DFT results

| formula | symmetry | system | theory | mean atomic volume [A^3/atom] | measured |
|---|---|---|---|---|---|
| Mo2S2SeTe | P3m1 | uniaxial [11-20] strain of -2% | PET-MAD-S 1.6+D3(BJ) (machine-learned potential) | 19.8 | - |
| Al2NP | P-3m1 | - | rev-vdW-DF2 | 11.9 | - |
| W2SSe3 | Pmm2 | - | r2SCAN+D3(BJ) | 19.9 | - |
| HfGeSi4N8 | I-4 | uniaxial [001] strain of +0.5% | PET-MAD-S 1.6 (machine-learned potential) | 10.7 | - |
| layered LiCoO2 | R-3m | +1% uniaxial strain along [0001] | PBE | 8.3 | unstrained LiCoO2 (R-3m): volume 8.06 Å³/atom (diffraction) |
| ZrN | I4/mmm | at 10 GPa | PBEsol | 11.4 | ZrN (Fm-3m) at ambient pressure: volume 11.99 Å³/atom (diffraction) |
| Zn5HgS6 | P3m1 | - | Stillinger-Weber (force field) | 20.6 | - |
| h-boron nitride | P6_3/mmc | ε_biax = +1% in the (0001) plane | LDA | 8.9 | unstrained BN (P63/mmc): volume 9.04 Å³/atom (diffraction) |